Calculated properties

ordered Sn0.25Ge0.125Si0.625 [Cm] (+2.4% strain along the [001] axis, no transverse cell relaxation) was studied in GFN1-xTB (tight binding), where its total energy per atom referenced to zero strain equals 4.339 meV atom⁻¹ and its σ_uniaxial (tensile > 0) equals 2.448 GPa.
Hg3Se2Te [P3m1] was studied in PET-MAD-S 1.6 (machine-learned potential), where its ΔEf equals -0.23 eV per atom.
CsRbLu2Se4 [P1] was studied in DFT (LDA) (remark: doubtful: it includes the strain energy of another functional's geometry), where its energy per atom referenced to the C2/m atomic arrangement equals 0.108 meV atom⁻¹.
Within DFT (PBEsol), Mn4AuZn3 [P4/mmm] (+0.5% [100] uniaxial strain) is found to have an electronic DOS in a window of about ±0.2 eV centered on the Fermi energy of 0.609 states/eV per atom, a spin polarisation of the electronic states near the Fermi level of -33.57 % and a maximum site-projected spin moment of 3.782 μ_B.
Within DFT (PBEsol), PbSiGe2 [P-4m2] (+0.5% [110] uniaxial strain) is found to have an a-axis length of 4.154 angstrom, a unit-cell parameter c of 6.006 angstrom, a crystal density of 6.099 g/cm3, a ⟨dNN⟩ of 2.510 angstrom, a shortest bond length from Ge to its first coordination sphere of 2.453 angstrom and a maximum distance from Ge to its first-shell neighbors of 2.683 angstrom.
2H-tungsten diselenide was studied in rev-vdW-DF2, where its volume equals 21.0 Å³/atom. Experiment gives WSe2 (P63/mmc) a volume of 20.15 Å³/atom (diffraction).
periclase (magnesium oxide) (+1.5% (111) biaxial strain) was studied in CHGNet 0.3.0 (machine-learned potential), where its total energy per atom referenced to zero strain equals 3.773 meV atom⁻¹ and its ⟨σ∥⟩ (tension positive) equals 4.088 GPa.
silica [P6_222] (+1% (11-20) biaxial strain) was studied in DFT (r2SCAN), where its average electron effective mass equals 0.52 m_e. Measurements on SiO2 (amorphous) find an electron mass of 0.5 m_e (film, tunnelling effective mass, thermally grown thin oxide, Fowler-Nordheim tunnelling).
bixbyite alumina [Ia-3] was studied in SevenNet-l3i5+D3(BJ) (machine-learned potential), where its volume equals 8.9 Å³/atom. Experimentally, Al2O3 (R-3c) has a volume of 8.47 Å³/atom (300 K, diffraction).
Within CHGNet 0.3.0 (machine-learned potential), tin [Pm-3m] is found to have a largest normal-mode wavenumber at the simulation cell's Brillouin-zone center of 39.71 1/cm.
Within SevenNet-l3i5+D3(BJ) (machine-learned potential), WMoS2Se2 [Pm] (-3% (001) biaxial strain) is found to have a total energy per atom referenced to zero strain of 25.68 meV atom⁻¹ and a ⟨σ∥⟩ (tension positive) of -7.927 GPa.
Within DFT (PBEsol), HfSiC2 [Pmm2] is found to have an electronic DOS in a window of about ±0.2 eV centered on the Fermi energy of 0.373 states/eV per atom and a mean Fermi velocity ⟨vF⟩ of 5.905 10⁵ m/s.